Simulation summary

Compound & Symmetry & Case & Functional & Remark & Result & measured \\
\hline
8H-ZnS & - & -1.6% equibiaxial strain in (0001) & DFT-LDA & - & CBM effective mass 0.17 m0 & unstrained ZnS (phase not stated): electron mass 0.28 m_e (at Γ) \\
Pb3HfTi2O9 & Pmm2 & - & HSEsol & - & calculated energy band gap 3.33 eV & - \\
W3MoS8 & Pm & - & r2SCAN meta-GGA & - & mean density of states in a window of roughly ±0.4 eV centred on E$_{F}$ 0.276 states/eV per atom & - \\
Cd$_{3}$Sn$_{2}$MgO$_{6}$ & P4mm & P = 1.5 GPa & rVV10 & - & volume strain ε$_{V}$ -4.972 % & - \\
CdZnTe$_{2}$ & P3m1 & [11-20] axis strained uniaxially by -0.75% & DFT (PBE) & - & E$_{strained}$ − E$_{unstrained}$ 0.312 meV/atom; longitudinal stress in uniaxial tension (+) or compression (−) -0.339 GPa & - \\
SnSi3O8 & P3m1 & - & HSE06@PBE & - & calculated minimum direct band gap 4.968 eV & - \\
Hf$_{3}$Ti$_{3}$N$_{4}$O$_{6}$ & Cm & - & SevenNet-l3i5+D3(BJ) (machine-learned potential) & - & formation energy per atom -2.59 eV/atom & - \\
wurtzite CdSe & P6$_{3}$mc & - & GW (G0W0 from PBE) & - & calculated minimum direct band gap 1.159 eV & band gap 1.7 eV (300 K) \\
PbAl2TiO6 & P4/mmm & on the lattice of PbAl2HfO6 & DFT-LDA & doubtful & CBM effective mass 1.12 m0 & - \\
Sc2GaN3 & P-3m1 & - & DFT (PBEsol) & - & theoretical density 5.287 g/cm3; ⟨d$_{NN}$⟩ 2.183 Å; unit cell dimension a 3.124 Å; c-axis length 7.493 Å; average of the 6 shortest interatomic distances from the Ga site 2.156 Å & - \\
BaSe$_{3}$ & P-42$_{1}$m & [100] axis strained uniaxially by -1.5% & DFT-LDA & - & calculated energy band gap 0.79 eV & unstrained BaSe3 (P-421m): band gap 1.6 eV (powder, optical absorption edge) \\
PbTiO$_{3}$ & Pm-3m & fixed PbHfO$_{3}$ cell & DFT-LDA & - & Poisson's ratio ν$_{H}$ in the Hill approximation 0.235; longitudinal acoustic velocity (polycrystalline average) 4.959 km/s; transverse acoustic velocity v$_{T}$ in polycrystalline form 2.919 km/s; Debye temperature derived from elastic moduli 403.4 K & unstrained PbTiO3 (perovskite, P4mm): Poisson's ratio 0.2 (ceramic, approximate); unstrained PbTiO3 (P4mm): Debye temperature 337 K (polycrystal, calorimetric, specific heat) \\
TaN & P6$_{3}$/mmc & - & DFT (PBEsol) & without LO-TO splitting & highest Γ-point phonon frequency 673 cm^-1 & - \\
InBSb$_{2}$ & R3m & - & rSCAN & - & mean density of states in a window of roughly ±0.2 eV centred on E$_{F}$ 0.184 states/eV per atom; Fermi velocity averaged over the Fermi surface 4.513 10⁵ m/s & - \\
MgY2NiLi & Cmmm & - & LAK & - & mean density of states in a window of roughly ±0.2 eV centred on E$_{F}$ 0.613 states/eV per atom & - \\
TiTaAl$_{4}$ & Amm2 & - & DFT (PBE) & - & mean density of states in a window of roughly ±0.2 eV centred on E$_{F}$ 0.427 states/eV per atom & - \\
AgFeHf$_{2}$O$_{6}$ & R3 & - & PBE+U & - & largest single-site spin moment (m$_{max}$) 4.295 μB & - \\
wurtzite SnC & - & +0.75% equibiaxial strain in (0001) & GW (G0W0 from PBE) & - & calculated minimum direct band gap 1.176 eV & - \\
Mg3Zn4S2Se5 & R3m & - & PBE+D3 & - & calculated minimum direct band gap 1.393 eV & - \\
SrPbTi$_{2}$O$_{6}$ & Pmm2 & -2.25% equibiaxial strain in (010) & CHGNet 0.3.0 (machine-learned potential) & - & atomic volume 12.6 A^3/atom & - \\
α-CuInSe$_{2}$ & - & - & DFT (PBEsol) & - & unit cell dimension a 5.762 Å; c-axis length 11.60 Å; theoretical density 5.801 g/cm3; ⟨d$_{NN}$⟩ 2.449 Å; shortest Se–neighbor distance in the first coordination shell 2.393 Å; first-shell Se bond distance (max.) 2.619 Å & a = 5.782 Å (chalcopyrite), density 5.77 g/cm³ (chalcopyrite) \\
zinc-blende CuBr & - & - & DFT-LDA & - & atomic volume 21.3 A^3/atom & volume 23.09 Å³/atom (diffraction) \\
InGaAl2O6 & R3 & -0.8% biaxial strain in the (0001) plane & DFT (PBE) & - & hole effective mass (harmonic mean over directions) 1.732 m0; E$_{strained}$ − E$_{unstrained}$ 2.035 meV/atom; mean biaxial stress (tension positive) -3.777 GPa & - \\
HfZrTiN$_{3}$ & Imm2 & [100] axis strained uniaxially by -0.8% & PET-OMAD-S (machine-learned potential) & - & E$_{strained}$ − E$_{unstrained}$ 0.690 meV/atom; longitudinal stress in uniaxial tension (+) or compression (−) -2.589 GPa & - \\
fcc W & - & - & PBEsol+SOC & - & atomic volume 16.0 A^3/atom & W (Im-3m): volume 15.85 Å³/atom (diffraction) \\
CoAgCu$_{2}$ & C2/m & - & DFT (PBE) & - & unit cell dimension a 8.665 Å; lattice parameter b 2.626 Å; c-axis length 4.742 Å; theoretical density 9.162 g/cm3; ⟨d$_{NN}$⟩ 2.580 Å; lattice parameter β (conventional cell) 99.17 degrees & - \\
4H-Ge & - & +2.25% equibiaxial strain in (10-10) & optB88-vdW & without LO-TO splitting & highest Γ-point phonon frequency 261 cm^-1 & unstrained Ge (Fd-3m): highest zone-centre phonon 301 cm⁻¹ (Raman spectroscopy) \\
Cd$_{3}$ZnSe$_{2}$Te$_{2}$ & P3m1 & [0001] axis strained uniaxially by -3% & SevenNet-0 (machine-learned potential) & - & lowest zone-center optical phonon frequency (negative if imaginary) 22.97 cm^-1 & - \\
NbTe$_{2}$ & - & free-standing 2D crystal & PET-MAD-S 1.6 (machine-learned potential) & - & lowest zone-center optical phonon frequency (negative if imaginary) 94.99 cm^-1 & - \\
PdNi & P-6m2 & - & DFT (PBEsol) & - & unit cell dimension a 2.657 Å; c-axis length 4.173 Å; theoretical density 10.75 g/cm3; ⟨d$_{NN}$⟩ 2.590 Å & - \\
rutile (TiO$_{2}$) & - & - & SevenNet-0 (machine-learned potential) & - & G$_{Hill}$ 93.03 GPa; Young's modulus E in the Hill approximation 242.5 GPa; relative energy E$_{rel}$ (reference: C2/m structure) 41.30 meV/atom & shear modulus 113.6 GPa (rutile, 298 K), Young's modulus 283 GPa (rutile, ceramic) \\
Zn$_{2}$NCl & P3m1 & - & PET-OMat-S (machine-learned potential) & - & formation energy per atom -0.37 eV/atom & - \\